ThSi2-type barium digermanide by vdW-DF-cx => V/N 27.2 A^3/atom; vs measured: volume 27.93 Å³/atom (diffraction)
iron(II) oxide (#225) by PBE+U => V/N 10.5 A^3/atom; vs measured: volume 10.12 Å³/atom (298 K, diffraction)
cobalt triphosphide skutterudite by revPBE+D3 => V/N 13.7 A^3/atom; vs measured: volume 14.33 Å³/atom (diffraction)
β-potassium hexafluoroaluminate by HSE => V/N 15.5 A^3/atom
full-Heusler Co2MnSn by AM05 => V/N 12.8 A^3/atom; vs measured: volume 13.57 Å³/atom (diffraction)
Ba2GaSe4 (P21/c) by MS2 => V/N 30.9 A^3/atom
Th3N4 (R-3m) by r2SCANh => V/N 16.9 A^3/atom; vs measured: volume 16.96 Å³/atom (diffraction)
CsYZnSe3 (#63) by HSE => V/N 30.8 A^3/atom; vs measured: volume 29.82 Å³/atom (153 K, diffraction)